Simulation summary

## chalcopyrite lithium gallium selenide
DFT-HSE06 results
mean atomic volume: 23.3 Å³/atom
observed: LiGaSe2 (Pna21): volume 22.98 Å³/atom (diffraction)

## triclinic Ag8Cu(100) slab in P-1, No. 2, 9.4 Å thick film
optB88-vdW results
workfunction: 4.26 eV

## trigonal MgPb2SSe2(11-20) slab in P3m1, No. 156, 4.1 Å thick film
DFT-HSE06 results
mean nearest-neighbour distance: 2.637 Å
slab thickness d between the centres of the outermost atoms: 2.047 Å
separation of the closest pair of atoms: 2.473 Å

## tetragonal SiTi2(100) slab in I4/mcm, No. 140, 6.1 Å thick film
DFT-HSE06 results
DOS within ~0.2 eV of EF: 0.501 states/eV per atom

## rhombohedral C5NbTa2Ti2 in R-3m, No. 166, substitutional Mg impurity at the Ti site, 1 of 8 replaced
r2SCAN+D3(BJ)-ATM results
substitution energy: 3.34 eV

## alpha-sodium metavanadate(110) slab, 13.8 Å thick film
DFT-HSE06 results
CBM depth below vacuum: 3.50 eV

## tetragonal Al4Ir5Ta in P4/mmm, No. 123, neutral Ta-on-Al antisite (site 1 of 2), 40-atom cell, chemical potentials of the pure elements
PET-MAD-S 1.6 (machine-learned potential) results
formation enthalpy: 1.31 eV

## tetragonal In2ScZr9 in P4/mmm, No. 123, neutral vacancy on the Zr sublattice (site 3 of 4), 24-atom cell, chemical potentials of the pure elements
MACE-MPA-0 (machine-learned potential) results
formation enthalpy: 1.87 eV

## triclinic CuPt8Y3 in P1, No. 1, neutral vacancy on the Pt sublattice (site 4 of 4), 36-atom supercell
MS-B86bl results
DOS within ~0.4 eV of EF: 0.592 states/eV per atom

## orthorhombic CSnTi3 in Cmcm, No. 63, neutral vacancy on the Sn sublattice, 30-atom supercell
DFT-r2SCAN results
DOS within ~0.4 eV of EF: 0.708 states/eV per atom

## InGaF6 in R-3, Cd substituting for In, 1 in 4
HISS results
calculated largest energy gap near the Fermi level: 6.842 eV
calculated energy separation between the highest filled and lowest empty states: 0.000 eV
net μ_spin per cell: 1 μ_B
largest single-site spin moment (m_max): 0.215 μ_B

## monoclinic IrTe6V2 in C2/m, No. 12
DFT-r2SCAN results
DOS within ~0.2 eV of EF: 0.384 states/eV per atom
spin polarization around the Fermi energy: 33.96 %
largest single-site spin moment (m_max): 2.019 μ_B

## rhombohedral HfP2Sr(11-20) slab in R3m, No. 160, 5.7 Å thick film
r2SCAN+SOC results
ionization potential (IP): 3.63 eV

## Sc4Ir3 in R-3m, (0001) surface, 21.9 Å film
DFT-HSE06 results
calculated bandgap energy: 0.00 eV

## Y3SeS2 in P-3m1, Sc substituting for Y (next to 6 S), 1 in 12
PET-OMat-S (machine-learned potential) results
substitution energy: 0.49 eV

## tetragonal Al4Ge2RhY2 in I4/mmm, No. 139
DFT-r2SCAN results
cell parameter a: 4.187 Å
length of lattice vector c: 19.59 Å
density ρ: 5.164 g/cm^3
mean nearest-neighbour distance: 2.663 Å
separation of the closest pair of atoms: 2.484 Å

## silicon ditelluride (SiTe2), substitutional Sb impurity at the Si site in a sheet, 1 of 8 replaced
TM results
remark: doubtful
workfunction: 4.80 eV

## orthorhombic O5TaV in Pnma, No. 62, substitutional Ru impurity at the vanadium site, 1 of 4 replaced
DFT-HSE06 results
calculated energy separation between the highest filled and lowest empty states: 1.372 eV
net μ_spin per cell: 1 μ_B
largest single-site spin moment (m_max): 0.472 μ_B

## Hg3Zn2Se5 in Cm, Cd substituting for Hg (site 2 of 3), 1 in 9
MACE-MPA-0+D3(BJ) (machine-learned potential) results
substitution energy: -0.78 eV

## trigonal Co8FeNi3 in P-31m, No. 162, neutral Fe-on-Ni antisite (site 1 of 2), 36-atom supercell
DFT-r2SCAN results
DOS within ~0.4 eV of EF: 0.788 states/eV per atom
spin polarization around the Fermi energy: -63.23 %
net μ_spin per cell: 59.18 μ_B
largest single-site spin moment (m_max): 2.962 μ_B

## cubic CuPt7 in Fm-3m, No. 225, substitutional Mg impurity at the Pt site (next to 2 Cu and 10 Pt), 1 of 28 replaced
DFT-PBEsol results
DOS within ~0.4 eV of EF: 1.099 states/eV per atom

## tetragonal Al6As5P in P-4m2, No. 115, neutral Al self-interstitial, 48-atom supercell
DFT-HSE06 results
calculated largest energy gap near the Fermi level: 0.922 eV
calculated energy separation between the highest filled and lowest empty states: 0.000 eV

## orthorhombic GeOSr3 in Pnma, No. 62
DFT-PBEsol results
mean atomic volume: 25.1 Å³/atom
observed: volume 25.73 Å³/atom (diffraction)

## InAl5Sb5As in Pm
TPSS results
harmonic average of the effective mass of holes over crystal directions: 0.170 m₀

## cubic ruthenium dioxide (RuO2) in Pa-3, No. 205
HSE03 results
DOS within ~0.4 eV of EF: 0.319 states/eV per atom

## cubic CrRh3 in Pm-3m, No. 221
DFT-PBEsol results
cell parameter a: 3.739 Å
density ρ: 11.46 g/cm^3
mean nearest-neighbour distance: 2.644 Å
separation of the closest pair of atoms: 2.644 Å

## MgPt2Si2 in C2/m, neutral Pt-on-Mg antisite, 30-atom cell
HSE03 results
DOS within ~0.4 eV of EF: 0.253 states/eV per atom

## orthorhombic Ca2Cu3O5 in Cmmm, No. 65
DFT-HSE06 results
DOS within ~0.2 eV of EF: 0.231 states/eV per atom

## trigonal As5In6P in P31m, No. 157
PET-OMat-S+D3(BJ) (machine-learned potential) results
Hill shear modulus: 25.70 GPa
Young's modulus (Voigt–Reuss–Hill average): 66.58 GPa
highest phonon frequency at q = 0 for the cell used in the calculation: 303.9 cm⁻¹
energy of mixing ΔE_mix (reference states: InP and InAs, both in space group P63mc): 2.073 meV atom⁻¹
Poisson's ratio (Voigt–Reuss–Hill average): 0.295
HV (empirical estimate): 3.881 GPa

## monoclinic Ag2Cr2MnS6(010) slab in C2/m, No. 12, 10.2 Å thick film
HISS results
ionization potential (IP): 6.05 eV

## tetragonal AsGaNi5 in P4/mmm, No. 123, substitutional Co impurity at the As site, 1 of 4 replaced
DFT-r2SCAN results
cell parameter a: 3.613 Å
length of lattice vector c: 6.371 Å
average nearest-neighbor distance at the 8-coordinate dopant site: 2.333 Å
atomic volume change ΔΩ/Ω0: -0.154 %

## LaPtAuSi2, (100) film, about 11 Å thick (on the ordered crystal's own axes), with Zn for the outermost Au
DFT-HSE06 results
calculated bandgap energy: 0.00 eV